First-principles data

the study of doping limits (r2SCAN, against HSE06's band edges) run on rhombohedral MgCN2 (magnesium carbodiimide) (R-3m, no. 166) finished: upper limit of the Fermi level under n-type doping, measured down from the CBM = 0.839 eV, EF − EV at the p-type doping limit = 1.18 eV
G0W0 with spin-orbit coupling run on monoclinic Bi3SbS6 (P21/m, no. 11) finished: computed Eg = 1.30 eV
DFT-r2SCAN run on cubic Zr4Co7Ga6 (Im-3m, no. 229) finished: heat of formation = -0.39 eV atom⁻¹
DFT-r2SCAN run on CdZn4S5 (P63mc), (11-20) surface finished: ionization energy = 6.30 eV
DFT-r2SCAN run on tetragonal Nd2Mn3CuGe4 (P-4m2, no. 115) finished: bulk elastic modulus = 88 GPa
QSGW run on zinc-blende ZnPo finished: computed Eg = 0.79 eV
r2SCAN+rVV10 run on rhombohedral MgSnN2 (magnesium tin nitride) (R-3m, no. 166), (10-14)-oriented surface finished: surface formation energy = 1.35 J/m^2
DFT-r2SCAN run on trigonal CuTa2S4 (P3m1, no. 156) finished: calculated density = 7.27 g/cc, energy above the lowest-energy combination of other phases = 32 meV per atom, E_coh = 5.57 eV atom⁻¹, density of states at the Fermi level = 0.31 per eV per atom
DFT-r2SCAN run on Hf6NiSb2 (P-62m) finished: net spin moment = 0.00 μB/atom
r2SCANh run on triclinic La7Cu16NiO32 (P1, no. 1) finished: heat of formation = -1.71 eV atom⁻¹
DFT-r2SCAN run on orthorhombic Hf4MnN2 (Cmcm, no. 63), neutral N vacancy defect (Vac_{N}) finished: ΔM_tot per vacancy = 0.82 μB
DFT-r2SCAN run on W7Mo (R-3m), interstitial N finished: binding energy Eb of one inserted N atom = -1.17 eV, effective volume of one added nitrogen atom = 8.0 Å^3, total magnetic moment of the cell with one extra N atom relative to the pristine cell = 0.00 μB
r2SCAN+rVV10 run on CdCl2-type NiCl2 (R-3m) finished: heat of formation = -1.13 eV atom⁻¹ [observed: formation enthalpy -305.5 kJ/mol (CdCl2 type)]
r2SCAN+rVV10 run on orthorhombic C4H4O3N2 (P212121, no. 19) finished: V/N = 9.3 Å³ per atom [observed: volume 9.99 Å³/atom (168 K, diffraction)]
DFT-r2SCAN run on monoclinic Ir3Si5 (P21/c, no. 14) finished: net spin moment = 0.00 μB/atom
r2SCAN, against HSE06's band edges run on beta-dialuminium titanium pentaoxide, Sn incorporated on the Ti sublattice (Sn_{Ti}) finished: donor ionisation energy (EC − ED) = 4.19 eV, deepest defect level measured from the nearest band edge = 0.56 eV
DFT-r2SCAN run on Mn3Co4Ge6 (Cmm2) finished: V/N = 13.3 Å³ per atom
r2SCAN+rVV10 run on tetragonal Ba2AgO2Br2 (I4/mmm, no. 139) finished: rigidity modulus = 30 GPa, modulus of elasticity = 76 GPa
r2SCAN+D4 run on TiSeS (P21/m) finished: calculated density = 4.17 g/cc, energy above the lowest-energy combination of other phases = 0 meV per atom, density of states at the Fermi level = 0.07 per eV per atom
r2SCAN+D4 run on yttrium hypocarbide electride (R-3m, no. 166) finished: V/N = 23.0 Å³ per atom [observed: volume 22.71 Å³/atom (diffraction)]
DFT-r2SCAN run on (211) cubic Hf3TaRu4 surface (Im-3m, no. 229) finished: surface formation energy = 2.56 J/m^2
DFT-r2SCAN run on cubic Ti7WCo16Ge8 (Fm-3m, no. 225) finished: net spin moment = 0.56 μB/atom
DFT-r2SCAN run on trigonal RbInMo2O8 (rubidium indium molybdate) (P-3m1, no. 164) finished: bulk elastic modulus = 32 GPa
DFT-r2SCAN run on hexagonal Ti2SiN (P63/mmc, no. 194), dilute B solute finished: solution energy of B on the N site = -0.20 eV, N-site substitutional solution enthalpy of B at solute saturation = 0.88 eV, B_N defect relaxation volume ΔV_rel = 4.6 Å^3